Y2MoWAs6 (Pm); r²SCAN; volume 30.1 Å³/atom
TiCu7Au2 (C2/m); GGA-PBEsol; volume 13.0 Å³/atom
La$_2$InGa (Fm-3m, cubic); r²SCAN; volume 29.0 Å³/atom
Al3GaPAs2Sb (P1); HSE06; volume 23.7 Å³/atom
Ta$_2$MoGa$_2$ (P4/mbm, tetragonal); r²SCAN; volume 16.0 Å³/atom
Pb$_2$ZnO$_2$Cl$_2$ (C2/m, monoclinic); r2SCAN+rVV10; volume 19.8 Å³/atom
MgPd5AlGa (Fmm2); SG4; volume 14.5 Å³/atom
TmVO$_4$ (thulium orthovanadate) (I4$_1$/a, tetragonal); PET-OMat-S (machine-learned potential); volume 11.8 Å³/atom; vs experimental value: TmVO4 (I41/amd): volume 12.66 Å³/atom (diffraction)